Calculated properties

According to r2SCAN meta-GGA, orthorhombic SrAl3 (Cmcm) has a mean atomic volume of 24.1 Å³ per atom.
According to HSEsol, monoclinic Cs4Li4Cu2Ga2Se5S3 (C2) has a mean atomic volume of 24.2 Å³ per atom.
According to r2SCAN meta-GGA, triclinic Mo2Pd (P-1) has a mean atomic volume of 15.4 Å³ per atom.
At the r2SCAN meta-GGA level, tetragonal Fe5AlSb2 (I4/mmm) shows a mean atomic volume of 16.5 Å³ per atom.
According to r2SCAN meta-GGA, Ag2CuGaS4 (I-42m) has a mean atomic volume of 20.6 Å³ per atom.
At the r2SCAN meta-GGA level, Ti2GaAl (P4/mmm) shows a mean atomic volume of 15.8 Å³ per atom.
According to r2SCAN meta-GGA, GeOsSe (Pmn21) has a mean atomic volume of 17.5 Å³ per atom.
According to r2SCAN meta-GGA, monoclinic Sr2TaN3 (C2/c) has a mean atomic volume of 17.8 Å³ per atom. Experiment gives Sr2TaN3 (C2/c) a volume of 17.68 Å³/atom (diffraction).
According to r2SCAN+U, Gd7Cu16WO32 (C2) has a mean atomic volume of 11.0 Å³ per atom.
According to r2SCAN meta-GGA, tetragonal CdZn2GeAs2S2 (I-4m2) has a mean atomic volume of 22.4 Å³ per atom.
According to r2SCAN+rVV10, InSbO2F4 (P21/c) has a mean atomic volume of 12.7 Å³ per atom.
At the r2SCAN meta-GGA level, Ti5Ga2C3 (R-3m) shows a mean atomic volume of 12.9 Å³ per atom.
At the revTPSS level, Mn4CoGeB2 (I4/mcm) shows a mean atomic volume of 10.2 Å³ per atom.
At the r2SCAN meta-GGA level, monoclinic GdAg9Au17 (Cm) shows a mean atomic volume of 17.8 Å³ per atom.
At the r2SCAN meta-GGA level, orthorhombic ScB2C2 (Pbam) shows a mean atomic volume of 9.2 Å³ per atom.
At the optB86b-vdW level, orthorhombic TaTe2 (Cmc2_1) shows a mean atomic volume of 26.6 Å³ per atom. When TaTe2 (C2/m) is measured, the volume is 26.32 Å³/atom (diffraction).
At the vdW-DF3-opt2 level, tetragonal Ba2ZrSe2S2 (I4/mmm) shows a mean atomic volume of 28.7 Å³ per atom.
According to r2SCAN meta-GGA, orthorhombic Ti16O31 (Imm2) has a mean atomic volume of 11.6 Å³ per atom.
According to r2SCAN meta-GGA, hexagonal Bi3TiF13 (P6_3/mcm) has a mean atomic volume of 15.4 Å³ per atom.
At the HSEsol level, monoclinic Cs5AsS4F2 (Cm) shows a mean atomic volume of 35.1 Å³ per atom.
At the r2SCAN meta-GGA level, cubic TiSb12O20 (I23) shows a mean atomic volume of 15.1 Å³ per atom.
At the r2SCAN+rVV10 level, tetragonal SnF4 (I4/mmm) shows a mean atomic volume of 12.7 Å³ per atom. Measurements on SnF4 (I4/mmm) find a volume of 13.01 Å³/atom (diffraction).
According to r2SCAN+rVV10, trigonal ScVTe2 (P-3m1) has a mean atomic volume of 24.0 Å³ per atom.
According to r2SCAN+rVV10, monoclinic Rh5Bi8 (P2/m) has a mean atomic volume of 23.8 Å³ per atom.